triclinic Sr4Sn11MoO16 (P1)
functional: r2SCAN
shear modulus of elasticity: 18 GPa
Young's modulus of elasticity: 46 GPa

InGaO3 II
functional: HSE06
HSE06 Fermi surface complexity factor for electrons: 1
minimum eigenvalue of the electron effective mass tensor at the HSE06 level: 0.25 m_0
HSE06 conduction-band effective mass in the heavy-mass direction: 0.25 m_0
smallest HSE06 direct gap between the first and second conduction bands near the band edge: 1.88 eV
assured electron complexity factor (HSE06): 1
assured HSE06 electron DOS effective mass: 0.24 m_0

monoclinic CuGaOS (P21/c), point defect H_i
functional: the study of a defect (r²SCAN, against HSE06's band edges)
defect formation energy for a midgap Fermi level, minimized over the allowed atomic chemical potentials: 1.47 eV

NbMo2O8 (C2/m), neutral O vacancy, O-rich
functional: r²SCAN+rVV10
defect formation energy: 4.4 eV

monoclinic Sc3Ni7Si4 (C2/m)
functional: r2SCAN
crystal density: 5.93 g/cm^3
formation energy with respect to competing phases: 48 meV per atom
energy of cohesion: 5.27 eV/atom
electronic density of states at the Fermi level N(EF): 0.57 per eV per atom

Mg4Mo2O9 (C2/c)
functional: HSE06
remark: the magnetic order is undecided
magnetic moment: 0.1 μB/atom

cubic Cs16Ag8LaSc7Br48 (Fm-3m)
functional: HSEsol
crystal density: 4.59 g/cm^3
formation energy with respect to competing phases: 8 meV per atom

rock-salt MnO (Fm-3m)
functional: HSE06
V/N: 11 Å3/atom
experiment: volume = 10.96 Å³/atom (diffraction)

orthorhombic NiPt5 (Cmmm), (1 5 1) face
functional: r2SCAN
vacuum work function: 5.3 eV

trigonal CaMg2Bi2 (P-3m1), (20-21) face
functional: r2SCAN
E_surf: 0.5 J m-2

tetragonal Rb2CdSnTe4 (I-42m)
functional: r²SCAN+rVV10
crystal density: 5.28 g/cm^3
formation energy with respect to competing phases: -34 meV per atom
energy of cohesion: 2.86 eV/atom

orthorhombic La2GaTe (Cmcm), (0 1 0) face
functional: r2SCAN
E_surf: 0.3 J m-2

Co6Al19 (C2/m)
functional: revTPSS
crystal density: 4.07 g/cm^3
electronic density of states at the Fermi level N(EF): 0.29 per eV per atom

MgBeSi2P4 (I-4)
functional: r2SCAN
magnetic moment: 0.0 μB/atom

monoclinic Ga3SiCN3 (Pm), neutral point defect V_N, at the N-rich extreme
functional: r2SCAN
defect formation energy: 4.1 eV

hexagonal BaAg2 (P6/mmm)
functional: r2SCAN
V/N: 30 Å3/atom
experiment: BaAg2 (Imma): volume = 27.99 Å³/atom (293 K, diffraction)

LuAgPb (P-62m)
functional: r2SCAN
E_f: -0.4 eV/atom

FePd2Pt2 (C2/m)
functional: r2SCAN
V/N: 15 Å3/atom

rock-salt PbPo, (1 0 0) face, atoms: as cut, against: Si
functional: r²SCAN+rVV10
semilocal ionization energy: 4.61 eV
χ (semilocal DFT): 4.03 eV

tetragonal CaSnSe2 (P4/mmm), (1 1 0) face
functional: r²SCAN+rVV10
ionization energy: 3.6 eV

monoclinic Ti5VC3 (C2/m)
functional: r2SCAN
bulk modulus B0: 154 GPa

trigonal ScGa35N36 (P3m1)
functional: r²SCANh
V/N: 11 Å3/atom

hexagonal Y3InN2 (P63/mmc)
functional: r2SCAN
V/N: 19 Å3/atom

C14 ScRu2
functional: r²SCAN+rVV10
E_f: -0.4 eV/atom

orthorhombic Bi2TeO6 (Cmce), (1 3 1) face
functional: G0W0@r²SCAN, with the vacuum from r²SCAN
remark: about 1.8 eV less on a face of like energy; the crystal distorts in a learned potential
electron affinity from one-shot GW: 4.66 eV
G0W0 ionization potential of the most stable surface: 7.87 eV

tetragonal Co3Pd4 (I4/mmm)
functional: r2SCAN
crystal density: 10.73 g/cm^3
formation energy with respect to competing phases: 21 meV per atom
energy of cohesion: 4.37 eV/atom
electronic density of states at the Fermi level N(EF): 0.88 per eV per atom

tetragonal Cu2InO4 (I41/a)
functional: harmonic phonons (r²SCAN+U, with PBEsol+U's Born charges)
lowest q = 0 optical phonon wavenumber at the r2SCAN+U level (negative for an unstable mode): 125 cm⁻¹
r2SCAN+U wavenumber of the highest optical mode at Γ excluding the non-analytical term: 674 cm⁻¹
min ωph(q) over cell-doubling q (r2SCAN+U, < 0 if imaginary): 70 cm⁻¹
largest imaginary phonon frequency (r2SCAN+U, reported as negative, 0 if none): 0 cm⁻¹
maximum phonon frequency (r2SCAN+U): 684 cm⁻¹
⟨ωph⟩ (r2SCAN+U): 355 cm⁻¹

hexagonal Nb7Ru6B8 (P6/m), (21-31) face
functional: r2SCAN
E_surf: 3.0 J m-2

monoclinic Mg16Cr7NbN24 (Pm)
functional: r2SCAN
remark: the magnetic order is undecided
magnetic moment: 0.1 μB/atom

TiP-type HfAs
functional: r2SCAN
shear modulus of elasticity: 72 GPa
Young's modulus of elasticity: 184 GPa

orthorhombic CePtGe2 (Immm)
functional: r2SCAN
maximum local magnetic moment: 1.04 μB
spontaneous magnetization: 0.04 T
abs((N_↑ − N_↓)/(N_↑ + N_↓)) at EF: 5 %
energy of the lowest non-ferromagnetic order relative to the ferromagnetic state: -29 meV per magnetic atom

orthorhombic ZrSnO4 (Cmmm)
functional: TASK
calculated smallest vertical gap minus fundamental gap at the TASK level: 0.00 eV